At the a Pourbaix diagram (r2SCAN+U, with tabulated energies of ions and oxides) level, SrCaMn₂O₆ (space group C222₁, No. 20) (pH: 7) shows a thermodynamic driving force for aqueous decomposition at pH 7 and a potential of 1.23 V of 0.18 eV atom⁻¹, an atomic fraction lost to dissolution or gas evolution at pH 7 and 1.23 V (excluding O and H) of 50 % and a Pilling–Bedworth ratio for the O-containing solids formed at pH 7 and 1.23 V of 0.5.
According to r2SCAN, TiNb₂WC₄ (space group P3m1, No. 156) has a crystal density of 9.05 g/cm^3, a formation energy ΔE_cp relative to the most competing phases of 54 meV atom⁻¹, an E_coh per atom of 7.57 eV atom⁻¹ and a density of states at the Fermi energy of 0.19 per eV per atom.
According to r2SCAN, Ba₂CoO₄ (space group C2/m, No. 12) has a computed E_gap of 1.40 eV.
According to PBE, Co₄Ni (space group R3̄m, No. 166) has an anisotropy field B_a from DFT-PBE of 0.6 T, a hardness parameter κ calculated with PBE of 0.44, a PBE upper limit on (BH)_max of 490 kJ/m³ and a net magnetisation μ0M calculated with the PBE functional of 1.61 T.
At the r2SCAN level, HfCoSn (space group F4̄3m, No. 216) shows a computed E_gap of 0.00 eV.
At the r2SCAN level, NaAuS₄O₁₄ (space group P2₁/c, No. 14) shows an ε_∞ (r2SCAN) of 2.55.
According to PBE, rutile-type MnF₂ has a crystal density of 3.81 g/cm^3, a formation energy ΔE_cp relative to the most competing phases of -86 meV atom⁻¹ and an E_coh per atom of 4.41 eV atom⁻¹. As measured, MnF2 (P42/mnm) has a density of 3980 kg/m³ (tetragonal, 298 K) and a cohesive energy of 294 kcal/mol (total bonding energy per mole of formula units).
At the r2SCAN+rVV10 level, TlLaSe₂ (space group R3̄m, No. 166) shows a crystal density of 6.57 g/cm^3, a formation energy ΔE_cp relative to the most competing phases of -4 meV atom⁻¹ and an E_coh per atom of 4.64 eV atom⁻¹.
According to r2SCAN+rVV10, Cs₃ICl₂ (space group P4/mmm, No. 123) has a formation enthalpy of -2.14 eV atom⁻¹.
At the r2SCAN+U level, ordered K₀.₂Na₀.₈F (space group I4/mmm, No. 139) shows a formation enthalpy of -2.90 eV atom⁻¹.
At the r2SCAN level, Na2ZnH4 (space group Fddd) shows a magnetic moment of 0.00 μ_B/atom.
At the r2SCAN+rVV10 level, Cs₂NaIrI₆ (space group Fm3̄m, No. 225) shows a magnetic moment of 0.00 μ_B/atom.
At the PBE level, ScCo₃Be₂ (space group P6/mmm, No. 191) shows a largest atomic magnetic moment of 0.88 μB, a saturation magnetization of 0.38 T, a magnitude of the spin polarization at the Fermi level of 64 % and a lowest energy among non-FM spin configurations, referenced to FM of 8 meV per magnetic atom.
At the PBE level, OsPS (space group P2₁/c, No. 14) shows a volume of 15.4 Å³/atom.
According to r2SCAN, Cs3Mo3Se4 (space group P63/m) has a formation enthalpy of -0.95 eV atom⁻¹.
At the r2SCAN level, TlU₂O₆ (space group Fm3̄m, No. 225) shows a computed E_gap of 0.48 eV.